## AlIn6As7 (R3m)
PBE results
average volume per atom: 28.7 Å^3/atom

## ZrWS4 (P-6m2), -1% biaxial strain in the (0001) plane
PBE+D3(BJ) results
energy relative to the unstrained structure: 3.382 meV atom⁻¹
average in-plane stress (tensile positive): -2.553 GPa

## wurtzite GaP, +0.8% uniaxial strain along [11-20]
GW (G₀W₀@LDA) results
calculated direct gap E_g,dir: 2.006 eV
experiment: GaP (P63mc): band gap = 2.19 eV (nanostructure, film, 10 K, photoluminescence excitation)

## Nd2NiO4 (I4/mmm)
PBEsol results
total magnetic moment per atom: 0.75 μB per atom

## Ti2CaSr2O7 (I4mm), -0.75% uniaxial strain along [001]
rigid-ion Morse (force field) results
average volume per atom: 12.7 Å^3/atom

## HfO2 (P42/nmc), -1% biaxial strain in the (001) plane
PBE results
remark: without LO-TO splitting
top zone-centre optical mode: 672 cm-1
experiment: unstrained HfO2 (P21/c): highest zone-centre phonon = 773 cm⁻¹ (Raman scattering)

## PtSi (P63mc)
SCAN results
density of electronic states g(E) within roughly 0.2 eV on either side of the Fermi level: 0.287 states/eV per atom
mean magnitude of the group velocity on the Fermi surface: 10.09 10⁵ m/s

## Hg2CdTe3 (C2), -1.2% biaxial strain in the (001) plane
HSE06@PBE results
calculated direct gap E_g,dir: 1.236 eV

## AlBN2 (P3m1), +2.4% uniaxial strain along [0001], other dimensions held
CHGNet 0.3.0 (machine-learned potential) results
energy relative to the unstrained structure: 7.386 meV atom⁻¹
σ (uniaxial, tension positive): 12.04 GPa

## In3As2Sb (Cm), Cm order with 44% unlike pairs
LDA results
remark: doubtful: it includes the strain energy of another functional's geometry
energy measured from that of the Cm ordering with an unlike-pair fraction of 50%: 4.251 meV atom⁻¹

## Au2Ag (Immm), -3% biaxial strain in the (001) plane
LDA results
minimum optical phonon frequency ω_min at the Γ point (imaginary modes negative): 73.21 cm-1

## Cd3SeTe2 (I-4m2), -0.8% biaxial strain in the (001) plane
PBEsol results
average volume per atom: 32.0 Å^3/atom

## Nb2Se2STe, 2D form, +2% uniaxial strain in its plane, at right angles to a shortest lattice vector, other dimensions held
PBEsol results
density of electronic states g(E) within roughly 0.2 eV on either side of the Fermi level: 0.844 states/eV per atom
energy relative to the unstrained structure: 3.442 meV atom⁻¹
uniaxial membrane stress (negative in compression): 1.833 N/m

## HgCdTe2 (R3m), -1% uniaxial strain along [1-100]
PBEsol results
average volume per atom: 34.3 Å^3/atom

## HfZrSiO6 (P2), +4.5% uniaxial strain along [010]
LDA results
calculated direct gap E_g,dir: 4.482 eV

## Sn3Si2C3 (Pm)
PBEsol results
density of electronic states g(E) within roughly 0.2 eV on either side of the Fermi level: 0.066 states/eV per atom

## SnGeO4 (Cmmm), +0.75% shear strain between [100] and [001]
PBE results
minimum optical phonon frequency ω_min at the Γ point (imaginary modes negative): 30.12 cm-1

## AlFeLa2O6 (P4/mmm), at 20 GPa
PBEsol results
remark: doubtful
maximum site-projected spin moment: 2.245 Bohr magnetons

## NbTiC2 (R-3m)
r²SCAN results
density of electronic states g(E) within roughly 0.2 eV on either side of the Fermi level: 0.302 states/eV per atom
mean magnitude of the group velocity on the Fermi surface: 6.491 10⁵ m/s

## SnCd2MgS4 (P3m1)
PET-OMat-S (machine-learned potential) results
remark: without LO-TO splitting
top zone-centre optical mode: 328 cm-1

## InCu2ScO4 (C2/m)
SevenNet-0+D3(BJ) (machine-learned potential) results
remark: without LO-TO splitting
top zone-centre optical mode: 674 cm-1

## ReMoS3Te (P3m1)
PBE results
total magnetic moment per atom: 0.00 μB per atom

## 2H-InCuO2 (P63/mmc)
r²SCAN results
calculated direct gap E_g,dir: 1.167 eV

## CdSeO4 (Cmcm)
PBE results
remark: without LO-TO splitting
top zone-centre optical mode: 873 cm-1

## PtS2, 2D form
PBE results
VBM depth below vacuum: 6.36 eV

## Sb2S3 (Pnma)
CHGNet 0.3.0+D3(BJ) (machine-learned potential) results
remark: without LO-TO splitting
top zone-centre optical mode: 240 cm-1

## Ga12Th (Fm-3m)
PET-OMat-S (machine-learned potential) results
average volume per atom: 23.1 Å^3/atom

## Mg2PBr (P-6m2)
PBEsol results
lattice constant a: 4.584 angstrom
unit cell dimension c: 5.329 angstrom
D_calc: 2.731 g/cm^3
mean nearest-neighbour (NN) spacing: 2.647 angstrom
minimum first-shell coordination distance d_min of Mg: 2.647 angstrom
longest Mg bond length in the first coordination shell: 2.665 angstrom

## ZnCd5S6 (Cm)
PBE results
average volume per atom: 25.0 Å^3/atom

## ZrSSe (P3m1), +1.2% uniaxial strain along [11-20]
GW (G₀W₀@PBE) results
calculated bandgap: 1.03 eV
experiment: unstrained ZrSSe (alloy, P-3m1): band gap = 1.32 eV (optical absorption)

## Zn2SeS (P3m1)
r²SCAN+D3(BJ)-ATM results
minimum optical phonon frequency ω_min at the Γ point (imaginary modes negative): 46.55 cm-1

## CuTi (P-6m2), -1.6% biaxial strain in the (0001) plane
LDA results
density of electronic states g(E) within roughly 0.2 eV on either side of the Fermi level: 0.891 states/eV per atom
mean magnitude of the group velocity on the Fermi surface: 3.366 10⁵ m/s